When MgTmSn in I4/mmm is calculated with GGA-PBEsol, the unit-cell edge length a is 4.370 Å, the cell parameter along the c axis is 15.97 Å, the density is 6.792 g/cm3, the mean NN distance is 3.070 Å and the min. internuclear distance is 3.031 Å. When it is measured, a = 4.332, c = 15.718 Å (powder X-ray diffraction).